Computed values

Task: estimate the DFT-PBEsol result for the point defect Mn<sub>Mo</sub> (site 2 of 4) in trigonal MoRu<sub>2</sub> [No. 156] (doped with 25% manganese).
Answer: lattice parameter along the a axis 2.709 Å, c 25.70 Å, average of the 12 shortest interatomic distances from the doping site 2.610 Å and change in average atomic volume -2.723 %

Task: estimate the DFT-HSE06 result for a neutral O interstitial in MgZrGe2O7 [C2] (33-atom cell).
Answer: largest atomic shift in the host crystal 0.272 Å

Q: What does DFT-r2SCAN give for cubic WMo<sub>2</sub>Cr (110) [No. 216] (film 6.5 angstroms in thickness) (remark: doubtful)?
A: The maximum local spin moment is 3.050 μ_B.

Q: What does DFT-PBEsol give for the point defect H<sub>i</sub>[0] in monoclinic CsPd<sub>2</sub>F<sub>5</sub> [No. 15] (32 atoms/cell)?
A: The electronic density of states near the Fermi level (within about 0.4 eV) is 0.358 states/eV per atom.

Q: What does r²SCAN+D3(BJ) give for the (11-20) surface of MgZn2N2 [P-3m1] (9.9 Å film)?
A: The surface energy γ is 2.05 J/m2.

Q: What does DFT-PBEsol give for orthorhombic PtAuGa<sub>2</sub> [No. 26] (remark: without LO-TO splitting)?
A: The highest optical phonon frequency at Γ is 224 cm⁻¹.

Q: What does DFT-r2SCAN give for a neutral P vacancy (site 6 of 7) in Ga7AlP7As [Cm] (32-atom cell)?
A: The mean outward NN displacement Δr around the defect is -0.114 Å and the largest atomic shift in the host crystal is 0.407 Å.

Task: estimate the LAK result for the point defect Sb<sub>Si</sub> in tetragonal silicon(IV) sulfide (substitution level 1/8).
Answer: net spin magnetic moment per cell 1 μ_B and maximum local spin moment 0.134 μ_B

Task: estimate the DFT-PBEsol result for the (100) surface of V5W2Cr [I4/mmm] (6.3 Å film).
Answer: work function φ 4.92 eV

Task: estimate the DFT-PBEsol result for the (110) surface of Y3ScIn4 [P4/mmm] (7.7 Å film).
Answer: electronic density of states near the Fermi level (within about 0.2 eV) 1.206 states/eV per atom

Q: What does DFT-PBEsol give for Nb3Ge2 [P4/mbm]?
A: The electronic density of states near the Fermi level (within about 0.4 eV) is 0.576 states/eV per atom.

Task: estimate the DFT-r2SCAN result for Si substituting for Ge in BaAuAl2Ge [I4mm] (1 in 5).
Answer: substitutional energy 0.28 eV

Task: estimate the vdW-DF-C09 result for N substituting for S (site 2 of 4) in a sheet of TaMo3S4Se4 (1 in 12).
Answer: electronic density of states near the Fermi level (within about 0.4 eV) 0.297 states/eV per atom

Q: What does DFT-r2SCAN give for tetragonal SrNiPb<sub>3</sub> [No. 107]?
A: The formation energy per atom is -0.31 eV per atom.

Q: What does DFT-PBEsol give for a (0001)-oriented surface of hexagonal AmCl<sub>3</sub> (americium trichloride) [No. 176] (film 6.2 angstroms in thickness)?
A: The average nearest-neighbor distance ⟨d<sub>NN</sub>⟩ is 2.698 Å, the vertical distance between the film's topmost and bottommost nuclei is 4.522 Å and the closest atom–atom distance is 2.651 Å.

Q: What does DFT-r2SCAN give for cubic TiCrIrZn (110) [No. 216] (film 8.5 angstroms in thickness) (remark: doubtful)?
A: The work function φ is 4.55 eV.

Q: What does DFT-PBEsol give for BaMgAu [P4/nmm] (remark: without LO-TO splitting)?
A: The highest optical phonon frequency at Γ is 248 cm⁻¹.

Q: What does DFT-r2SCAN give for the point defect Si<sub>Al</sub> in hexagonal Nb<sub>4</sub>AlC<sub>2</sub>P [No. 187] (substitution level 1/4)?
A: The substitutional energy is 0.13 eV.

Task: estimate the DFT-PBEsol result for a (010)-oriented surface of monoclinic SiC (carborundum) [No. 8] (film 5.9 angstroms in thickness).
Answer: average nearest-neighbor distance ⟨d<sub>NN</sub>⟩ 1.695 Å, vertical distance between the film's topmost and bottommost nuclei 6.085 Å and closest atom–atom distance 1.388 Å

Task: estimate the DFT-HSE06 result for the point defect Fe<sub>Ir</sub> in orthorhombic Ca<sub>2</sub>RuIrSn<sub>4</sub> [No. 38] (substitution level 1/4).
Answer: substitutional energy 1.69 eV

Task: estimate the DFT-PBEsol result for hexagonal ScRuSi [No. 189].
Answer: cell volume per atom 15.1 Å^3/atom

Task: estimate the HISS+SOC result for a (100) film of CsHSe (about 10 Å thick (on the ordered crystal's own axes), with Tl for the outermost Cs).
Answer: calculated E<sub>g</sub> 2.92 eV

Experimentally, ZrTe2 (P-3m1) has a formation enthalpy of -294.1 kJ/mol (powder, 298.15 K, fluorine combustion calorimetry).
Q: What does optB88-vdW give for ZrTe2 [C2/m] (remark: doubtful: it includes the strain energy of another functional's geometry)?
A: The formation energy per atom is -0.84 eV per atom.

Task: estimate the vdW-DF2 result for Hf3Ti4TaN8 [R-3m].
Answer: electronic density of states near the Fermi level (within about 0.4 eV) 0.420 states/eV per atom

Task: estimate the PBEsol+SOC result for trigonal Mn<sub>2</sub>Ga<sub>2</sub>Sn [No. 164].
Answer: net magnetization 0.86 μB per atom

Q: What does DFT-r2SCAN give for tetragonal Hg<sub>2</sub>PoTe [No. 123]?
A: The theoretical density is 10.42 g/cm3, the average nearest-neighbor distance ⟨d<sub>NN</sub>⟩ is 3.083 Å, the mean Po–neighbor distance (6 nearest neighbors) is 3.086 Å and the mean Te–neighbor distance (6 nearest neighbors) is 3.086 Å.

Q: What does DFT-r2SCAN give for tetragonal Zr<sub>2</sub>AgAl<sub>2</sub> [No. 127]?
A: The lattice parameter along the a axis is 6.658 Å, the c is 4.308 Å, the theoretical density is 5.988 g/cm3, the average nearest-neighbor distance ⟨d<sub>NN</sub>⟩ is 2.692 Å and the closest atom–atom distance is 2.583 Å.

Task: estimate the optB88-vdW result for the (110) surface of V3Rh2Pt [P4/mmm] (3.8 Å film) (remark: doubtful: it includes the strain energy of another functional's geometry).
Answer: surface energy γ 2.64 J/m2

Q: What does DFT-r2SCAN give for trigonal Ir<sub>2</sub>Rh<sub>7</sub> (11-20) [No. 162] (film 9.3 angstroms in thickness)?
A: The electronic density of states near the Fermi level (within about 0.2 eV) is 1.265 states/eV per atom.

Q: What does DFT-r2SCAN give for tetragonal Be<sub>4</sub>CdTe<sub>5</sub> (100) [No. 119] (film 6.1 angstroms in thickness)?
A: The CBM depth below vacuum is 4.02 eV.

Task: estimate the DFT (LDA) result for trigonal Co<sub>2</sub>NiCu<sub>3</sub> [No. 156].
Answer: electronic density of states near the Fermi level (within about 0.4 eV) 0.982 states/eV per atom and maximum local spin moment 1.536 μ_B

Task: estimate the DFT-r2SCAN result for the point defect V<sub>F</sub>[0] in trigonal Cs<sub>3</sub>H<sub>2</sub>F [No. 164] (supercell size: 24 atoms, reference: pure elements).
Answer: E<sub>form</sub> 6.14 eV